PBE run on Cr3B4 in Immm finished: lattice parameter a = 2.938 Å, cell length c = 13.015 Å; vs experiment: a = 2.952, b = 2.986, c = 13.02 Å (diffraction, on the paper's own axes)
PBE0 run on VNaSi2O6 pyroxene finished: lattice parameter a = 9.665 Å, cell length b = 8.721 Å, cell length c = 5.312 Å, angle β between lattice vectors a and c = 106.92 °; vs experiment: a = 9.634, b = 8.741, c = 5.296 Å (on the paper's own axes)
vdW-DF-cx run on D022 Ni3V finished: lattice parameter a = 3.486 Å, cell length c = 7.125 Å; vs experiment: a = 3.55 Å (TiAl3 type (DO22))
revPBE run on Sm4GaSbS9 in Aea2 finished: lattice parameter a = 13.833 Å, cell length b = 14.254 Å, cell length c = 14.600 Å; vs experiment: a = 13.64, b = 13.983, c = 14.166 Å (293 K, diffraction, on the paper's own axes)